Simulation summary

| crystal | space group | system | expt. | theory | formation energy from the elements [eV atom⁻¹] |
|---|---|---|---|---|---|
| tetragonal CrFePt₂ intermetallic | P4/mmm, No. 123 | - | - | r2SCAN | -0.4 |
| Ba5Ge3O | P4/ncc | - | - | r²SCAN+rVV10 | -1.1 |
| orthorhombic WNi₉Pt₂ intermetallic | Immm, No. 71 | - | - | r2SCAN | -0.1 |
| triclinic thallium technetium oxide TlTc₂O₈ | P1̄, No. 2 | - | - | r²SCAN+rVV10 | -1.4 |
| orthorhombic lead oxide PbO | Pbcm, No. 57 | - | formation enthalpy -217.3 kJ/mol (at 298 K) | HSE06 | -1.0 |
| rhombohedral NaLiSiB₃ | R3̄m, No. 166 | - | - | r²SCAN+rVV10 | -0.1 |
| trigonal hafnium vanadium carbide Hf₃V₆C₈ | P3̄1m, No. 162 | spin-restricted | - | r2SCAN | -0.7 |
| orthorhombic barium nickel oxide Ba₂NiO₃ | Immm, No. 71 | - | - | r2SCAN | -2.3 |
| orthorhombic cesium hafnium selenide Cs₂HfSe₃ | Cmcm, No. 63 | - | - | r²SCAN+rVV10 | -1.6 |
| orthorhombic hafnium molybdenum telluride HfMoTe₄ | Pmn2₁, No. 31 | - | - | r²SCAN+D4 | -0.5 |
| orthorhombic barium vanadium carbide BaV₄C₄ | Cmmm, No. 65 | - | - | r2SCAN | -0.3 |
| triclinic W₈O₂₃(O₂) | P1, No. 1 | - | - | r2SCAN | -2.2 |
| triclinic Li₁₅CuNi₄(PO₄)₈ | P1, No. 1 | - | - | r²SCAN+U | -2.4 |
| perovskite BaHfS₃ | - | - | - | r²SCAN+rVV10 | -2.2 |
| orthorhombic calcium magnesium boride CaMgB₄ | Cmmm, No. 65 | - | - | r2SCAN | -0.2 |
| trigonal zinc iron gallium nitride ZnFe₃Ga₂₈N₃₂ | P3m1, No. 156 | - | - | PBEsol | -0.4 |
| Li4TeO5 | P-1 | - | - | HSE06 | -1.8 |
| monoclinic Sc₃SiSe₂ | C2/c, No. 15 | - | - | r²SCAN+rVV10 | -1.6 |
| tetragonal BeSiAs₂ | P4̄m2, No. 115 | - | - | HSE06 | -0.3 |
| tetragonal KHf₂Sb₂O | P4/mbm, No. 127 | - | - | r2SCAN | -1.4 |
| SrAgCuSiSe4 | I-4 | - | - | HSE06+D3 | -0.9 |
| monoclinic Ca₄Cu₃Ga intermetallic | Pm, No. 6 | - | - | r2SCAN | -0.2 |
| orthorhombic ordered Hf₀.₅Zr₀.₅O₂ | Cmmm, No. 65 | - | - | r2SCAN | -3.7 |
| orthorhombic zirconium manganese iron silicide Zr₂Mn₂FeSi | Cmcm, No. 63 | - | - | r2SCAN | -0.4 |
| Li2ZnGeSe2S2 | C2 | - | - | r²SCAN+rVV10 | -1.0 |
| triclinic Ba₉(AsO₅)(AsO₄)₅ | P1, No. 1 | - | - | r²SCAN+rVV10 | -2.5 |
| trigonal Fe₄Ge(BO₃)₄(SO₄)₂ | P3̄, No. 147 | - | - | r²SCAN+U+rVV10 | -1.9 |
| orthorhombic In₆As₂Se₅S | Pmm2, No. 25 | - | - | r²SCAN+rVV10 | -0.6 |
| monoclinic SrSi₃O₇ | P2₁, No. 4 | - | - | HSE06 | -3.0 |
| HfTi2O6 | C2/m | - | - | r2SCAN | -3.4 |
| cubic zirconium ruthenium carbide ZrRu₃C | Pm3̄m, No. 221 | - | - | HSE06 | -0.5 |
| monoclinic lithium magnesium aluminum telluride Li₂MgAl₄Te₈ | C2, No. 5 | - | - | r²SCAN+rVV10 | -0.7 |